* CsNa2As (space group R3m): DFT-r2SCAN theoretical smallest direct gap 0.344 eV
* Li2PtO3 (space group C2/m), +1.5% axial strain in the [100] direction: rVV10 theoretical smallest direct gap 2.036 eV; vs measured: unstrained Li2PtO3 (C2/m): band gap 2.3 eV (UV-visible reflectance)
* Ga2AlIn2As5 (space group R3m): HISS theoretical smallest direct gap 1.272 eV, hole mass (harmonic mean over directions) 0.187 m_e
* Ruddlesden-Popper Ba2ZrO4 (space group I4/mmm), +2% axial strain in the [100] direction: DD-RSH-CAM theoretical smallest direct gap 5.972 eV
* Lu2Ti2O7 (space group C2/m), -1.5% uniaxial strain along [001]: DFT-PBEsol theoretical smallest direct gap 3.796 eV
* AlN (space group F-43m), +1.12% shear strain between [110] and [001]: TASK theoretical smallest direct gap 5.743 eV; vs measured: AlN (F-43m): smallest direct gap 5.93 eV (film, spectroscopic ellipsometry)
* Ba2SrSeO6 (space group Fm-3m): DD-r²SCANH theoretical smallest direct gap 5.804 eV
* Mg2Si (space group Fm-3m): DFT (LDA) (remark: doubtful: the gap is so narrow that the bands may be crossed or inverted) theoretical smallest direct gap 1.971 eV; vs measured: smallest direct gap 2.1 eV (fluorite, Γ15 to Γ1 transition, from optical spectra)
* Mg2BeHgZn2Te6 (space group C2), [100]–[010] shear strain: +6.75%: DFT (LDA) theoretical smallest direct gap 0.913 eV
* ordered Ge0.5Si0.5C (space group P-6m2): r²SCAN+rVV10 theoretical smallest direct gap 1.896 eV
* GaNbO4 (space group C2/m), under biaxial strain of -1.5% in the (001) plane: DD-PBE0 theoretical smallest direct gap 6.167 eV
* skippenite (Bi2Se2Te) (space group R-3m), under biaxial strain of +1.5% in the (0001) plane, other dimensions fixed: HSE06+D3(BJ) theoretical smallest direct gap 1.059 eV, energy relative to the unstrained cell 4.629 meV/atom, mean in-plane stress, positive in tension 1.647 GPa; vs measured: unstrained Bi2Se2Te (alloy, R-3m): band gap 0.25 eV (ARPES at 10-80 K)
* Mg2SnZn2Te5 (space group Imm2), in the unit cell of Cd2SnZn2Te5: TASK theoretical smallest direct gap 2.249 eV
* KBiTe2 (space group R3m): DFT-r2SCAN theoretical smallest direct gap 1.672 eV
* In2TiCl6 (space group C2/m): r²SCAN+rVV10 (remark: doubtful) theoretical smallest direct gap 1.459 eV
* ZnTiO3 (space group Cmc21), uniaxial strain ∥ [010]: +3%, transverse dimensions constant: DFT-HSE06 theoretical smallest direct gap 4.071 eV; vs measured: unstrained ZnTiO3 (R-3): band gap 3.06 eV
* ordered AuBr0.5I0.5 (space group P-421m): DD-r²SCANH+SOC theoretical smallest direct gap 2.766 eV
* Mg3BN3 (space group P4/mmm), -1.2% uniaxial strain along [110]: DFT-HSE06 theoretical smallest direct gap 1.474 eV
* LiCaP (space group P-6m2): MS2 theoretical smallest direct gap 1.744 eV
* Ag2PdS2 (space group Cmc21), in the unit cell of Na2PdS2: DFT-HSE06 theoretical smallest direct gap 1.523 eV
* Cd2Mg3ZnS6 (space group P1): DFT-PBEsol theoretical smallest direct gap 2.167 eV
* Ba2PI (space group R3m): DFT-HSE06 theoretical smallest direct gap 2.150 eV
* InAlSSe (space group Pm): rVV10 theoretical smallest direct gap 0.744 eV
* TlScF6 (space group R-3), at 15 GPa: DFT-r2SCAN theoretical smallest direct gap 4.883 eV
* H5NBr2 (space group Imm2): HSE06+D3 theoretical smallest direct gap 5.704 eV
* Cd2SiO4 (space group I-42d): DFT-HSE06 theoretical smallest direct gap 3.287 eV
* PdIn2F6 (space group Fm-3m): DFT-HSE06 theoretical smallest direct gap 1.714 eV
* MgZn4Se3Te2 (space group Cm): HSE12s theoretical smallest direct gap 2.322 eV
* ordered Cd0.4Zn0.6S (space group I-4m2): r²SCAN+rVV10 theoretical smallest direct gap 2.024 eV
* TaN (space group I41md), under biaxial strain of +2.4% in the (001) plane: AK13 theoretical smallest direct gap 0.928 eV
* HfS (space group I41md): DFT-HSE06 theoretical smallest direct gap 0.434 eV
* YScSe2O6F2 (space group Pm): DSH theoretical smallest direct gap 7.229 eV